Q: What does r2SCAN+rVV10 give for Bi32 Ca15 O64 Sn1 (C2/m, monoclinic)?
A: The ΔH_f is -1.85 eV atom⁻¹.

Task: estimate the DFT-HSE06 result for K2 Mg3 P4 Si1 (Ccce, orthorhombic) (spin polarization neglected).
Answer: ΔH_f -0.66 eV atom⁻¹

Q: What does r2SCAN+rVV10 give for Ag2C6H3O4SBr·H2O (P21/c, monoclinic)?
A: The ΔH_f is -0.43 eV atom⁻¹.

Task: estimate the DFT-r2SCAN result for Cu2HfSn (P63/mmc).
Answer: ΔH_f -0.22 eV atom⁻¹

Task: estimate the DFT-PBEsol result for Ca1 Cd4 Te5 (P3m1, trigonal).
Answer: ΔH_f -0.56 eV atom⁻¹

Q: What does DFT-r2SCAN give for Li1 Pt1 (P-6m2, hexagonal)?
A: The ΔH_f is -0.64 eV atom⁻¹.

Task: estimate the DFT-r2SCAN result for D022 VAl3 (I4/mmm).
Answer: ΔH_f -0.34 eV atom⁻¹
Experimentally, it has a formation enthalpy of -111 kJ/mol (at 298 K, by calorimetry).

Task: estimate the DFT-r2SCAN result for Ag18PdN6Se5O18 (P1).
Answer: ΔH_f -0.01 eV atom⁻¹

Q: What does DFT-HSE06 give for K2 Mo3 O10 (C2/c, monoclinic)?
A: The ΔH_f is -2.04 eV atom⁻¹.

Q: What does DFT-r2SCAN give for Co1 Ge2 Sc3 (Pnma, orthorhombic)?
A: The ΔH_f is -0.74 eV atom⁻¹.

Task: estimate the DFT-r2SCAN result for Ca3 La1 P3 (R3c, rhombohedral).
Answer: ΔH_f -1.47 eV atom⁻¹

Task: estimate the DFT-HSE06 result for Ce2Nd2O7 (Fd-3m).
Answer: ΔH_f -3.41 eV atom⁻¹

Task: estimate the DFT-r2SCAN result for Hg2 Mg7 (P-3m1, trigonal).
Answer: ΔH_f -0.11 eV atom⁻¹

Q: What does DFT-HSE06 give for Li1 P1 Sr1 (P63/mmc, hexagonal)?
A: The ΔH_f is -1.09 eV atom⁻¹.

Q: What does DFT-r2SCAN give for Gd3 In1 O6 (R-3, rhombohedral)?
A: The ΔH_f is -3.26 eV atom⁻¹.

Q: What does DFT-HSE06 give for B2 Ba3 N4 (P212121, orthorhombic)?
A: The ΔH_f is -1.07 eV atom⁻¹.

Q: What does DFT-PBEsol give for Ba16Hf7RuO32 (P4/mmm)?
A: The ΔH_f is -3.08 eV atom⁻¹.

Q: What does DFT-r2SCAN give for Bi16 O56 Ti15 V1 (P-1, triclinic)?
A: The ΔH_f is -2.37 eV atom⁻¹.

Task: estimate the DFT-r2SCAN result for In1 La2 Rh2 (C2/c, monoclinic).
Answer: ΔH_f -0.79 eV atom⁻¹

Task: estimate the DFT-HSE06 result for tetragonal BaO2 (I4/mmm).
Answer: ΔH_f -1.91 eV atom⁻¹
In the lab, it shows a formation enthalpy of -630 kJ/mol (tetragonal, 298 K).

Q: What does DFT-r2SCAN give for Bi1 In1 O6 Te1 (P321, trigonal)?
A: The ΔH_f is -1.43 eV atom⁻¹.

Q: What does DFT-r2SCAN give for B1 Ce1 Ir2 (P6222, hexagonal)?
A: The ΔH_f is -0.72 eV atom⁻¹.

Q: What does DFT-PBEsol give for Be1 La12 Ni23 Rh36 (P-6m2, hexagonal)?
A: The ΔH_f is -0.34 eV atom⁻¹.

Task: estimate the r2SCAN+rVV10 result for Nb5 S8 (C2/m, monoclinic).
Answer: ΔH_f -1.30 eV atom⁻¹